Calculated properties

ruthenium silicide RuSi (Pnma), cell parameters taken from PtSi by rVV10 → calculated band gap 0.00 eV; vs experiment: unstrained RuSi (P213): band gap = 0.31 eV (activated resistivity)